* Mg2MnB6 in C2/m, (0 0 1) slab, 12.4 Å thick: GGA-PBE theoretical bandgap energy 0.00 eV
* CuInSSe in P3m1, (11-20) slab, 4.0 Å thick: WC theoretical bandgap energy 1.15 eV [experiment: bulk CuInSSe (alloy, I-42d): band gap = 1.2 eV]
* 6H-ZnS, (10-10) slab, 4.3 Å thick: HSE06@PBE theoretical bandgap energy 1.87 eV [experiment: bulk ZnS (6H, P63mc): band gap = 3.84 eV]
* LiCoAs in P4/nmm, (001) surface, 6.1 Å film: r²SCAN theoretical bandgap energy 0.00 eV
* WMo3S8 in Cm, atomically thin sheet, number of layers: 2: HSE theoretical bandgap energy 1.84 eV
* delafossite LaCuO2 in R-3m, (11-20) slab, 7.6 Å thick: HSE theoretical bandgap energy 3.45 eV
* Ge2SeTe in Pmc2_1, atomically thin sheet, number of layers: 1: optB88-vdW theoretical bandgap energy 0.99 eV
* Zn4TeSSe2 in Pm: HSE06@PBE theoretical bandgap energy 1.64 eV
* InGa3AlP5 in R3m: HSE theoretical bandgap energy 2.03 eV
* AlBP2 in P-6m2: HSEsol theoretical bandgap energy 1.46 eV
* LiNbO3-type MgSiO3: HSE06@PBE theoretical bandgap energy 7.00 eV [experiment: MgSiO3 (enstatite, Pbca): band gap = 8.8 eV (300 K, normal-incidence specular reflectance)]
* AlH3 in Pnnm: GGA-PBE theoretical bandgap energy 3.21 eV [experiment: AlH3 (R-3c): optical gap = 3.72 eV (powder, UV-vis diffuse reflectance absorption edge)]